Sc<sub>3</sub>PdAl<sub>3</sub>Ge<sub>2</sub> (#189) by r2SCAN -> mean atomic volume 17.5 Å3/atom
GeS (#160) by r2SCAN+rVV10 -> mean atomic volume 20.5 Å3/atom [experiment: GeS (Pnma): volume = 20.48 Å³/atom (diffraction)]
Nb<sub>2</sub>CS MAX phase (#194) by r2SCAN+rVV10 -> mean atomic volume 13.7 Å3/atom
KAsS<sub>2</sub> (#9) by r2SCAN -> mean atomic volume 29.6 Å3/atom
B<sub>2</sub>O<sub>3</sub> (#167) by r2SCAN -> mean atomic volume 13.2 Å3/atom [experiment: B2O3 (P3121): volume = 9.05 Å³/atom (diffraction)]
HfTi<sub>4</sub>N<sub>4</sub> (#87) by PBEsol -> mean atomic volume 10.8 Å3/atom
ZrSn<sub>15</sub>S<sub>32</sub> (#166) by r2SCANh -> mean atomic volume 23.6 Å3/atom
Y6GaTe2S3 (C2/m) by r2SCAN+rVV10 -> mean atomic volume 24.4 Å3/atom
Ba<sub>2</sub>Ti<sub>5</sub>O<sub>9</sub> (#25) by r2SCAN+U -> mean atomic volume 12.4 Å3/atom
Mg15ZnGe8Si8N32 (P1) by r2SCANh -> mean atomic volume 11.0 Å3/atom
SrZrO3 (Pnma) by HSE06 -> mean atomic volume 13.8 Å3/atom [experiment: volume = 13.79 Å³/atom (diffraction)]
Li<sub>7</sub>Sr<sub>3</sub> (#127), NM calculation by r2SCAN+rVV10 -> mean atomic volume 31.8 Å3/atom
Mn<sub>3</sub>WO<sub>6</sub> (#146) by r2SCAN+U+rVV10 -> mean atomic volume 11.4 Å3/atom [experiment: Mn3WO6 (R-3): volume = 11.96 Å³/atom (diffraction)]
Ba<sub>2</sub>Cd(BO<sub>3</sub>)<sub>2</sub> (#12) by HSE06 -> mean atomic volume 13.7 Å3/atom
AgAlSnS4 (P4322) by r2SCAN -> mean atomic volume 20.7 Å3/atom
FeCo<sub>4</sub>Al<sub>3</sub> (#229) by revTPSS -> mean atomic volume 11.2 Å3/atom
CoSnAs (Pmn21) by r2SCAN+rVV10 -> mean atomic volume 17.4 Å3/atom
MgCd3O4 (P-43m) by r2SCAN -> mean atomic volume 15.1 Å3/atom
Bi<sub>7</sub>AlSi<sub>8</sub>O<sub>28</sub> (#5) by r2SCANh -> mean atomic volume 13.0 Å3/atom
V<sub>2</sub>Mo<sub>2</sub>O<sub>11</sub> (#8) by r2SCAN -> mean atomic volume 14.4 Å3/atom
Mg<sub>15</sub>MnS<sub>16</sub> (#229) by r2SCANh -> mean atomic volume 17.6 Å3/atom
spinel Y<sub>2</sub>MgS<sub>4</sub> by HSE06 -> mean atomic volume 24.6 Å3/atom
Ti<sub>15</sub>VSi<sub>16</sub> (#8) by r2SCAN -> mean atomic volume 14.6 Å3/atom
CuAuS (#67) by r2SCAN -> mean atomic volume 22.0 Å3/atom
Ca<sub>2</sub>AgSbO<sub>6</sub> (#11) by r2SCAN+rVV10 -> mean atomic volume 12.6 Å3/atom
Pb<sub>11</sub>HgSn<sub>4</sub>Te<sub>16</sub> (#8) by HSEsol -> mean atomic volume 33.0 Å3/atom
Mg<sub>4</sub>Pd<sub>5</sub>Sb<sub>4</sub> (#215) by r2SCAN+rVV10 -> mean atomic volume 19.5 Å3/atom
NaGa(SeO<sub>4</sub>)<sub>2</sub> (#12) by r2SCAN+rVV10 -> mean atomic volume 12.6 Å3/atom
KY<sub>2</sub>CuS<sub>4</sub> (#63) by r2SCAN -> mean atomic volume 22.8 Å3/atom [experiment: volume = 22.50 Å³/atom (diffraction)]
BaGa<sub>2</sub>Te<sub>2</sub>Se<sub>2</sub> (#66) by r2SCAN+rVV10 -> mean atomic volume 32.1 Å3/atom
Pu2PCl2 (R-3m) by r2SCAN+rVV10 -> mean atomic volume 26.4 Å3/atom
ZrPtCd (#194) by r2SCAN -> mean atomic volume 18.9 Å3/atom